crystal & symmetry & case & theory & remark & result & experiment \\
\hline
t-zirconium oxide & - & - & PBE & doubtful & hole eff. mass (directional harmonic avg.) 1.520 m0 & - \\
Co5FePt6 & Cmmm & +1.5% biaxial strain in the (001) plane & PBE & - & calculated E_gap 0.00 eV & - \\
Ti3S4Te2 & P-3m1 & - & LDA & - & electronic density of states near the Fermi level (within about 0.2 eV) 0.435 states/eV per atom & - \\
ScAlO3 & R3c & +3% biaxial strain in the (0001) plane & SevenNet-0 (machine-learned potential) & - & volume 10.4 Å3/atom & unstrained ScAlO3 (Pnma): volume 9.30 Å³/atom (283 K, diffraction) \\
InGaS2 & - & sheet & r²SCAN & - & me* 0.23 m0 & - \\
AsBiSe2Te & R3m & - & PBE+D3(BJ) & - & hole eff. mass (directional harmonic avg.) 0.161 m0; Voigt–Reuss–Hill shear modulus 27.09 GPa; aggregate Young's modulus Y (VRH) 67.07 GPa; C11 91.20 GPa; C12 26.63 GPa & - \\
14H-carborundum & - & - & PBE0@PBE & - & calculated Eg^dir 4.622 eV & SiC (3C, F-43m): smallest direct gap 6.0 eV (298 K) \\
CdCoS2Sb2 & Pm & - & LDA & - & minimum distance from Cd to its nearest neighbors 2.566 Å; maximum distance from Cd to its first-shell neighbors 2.902 Å & - \\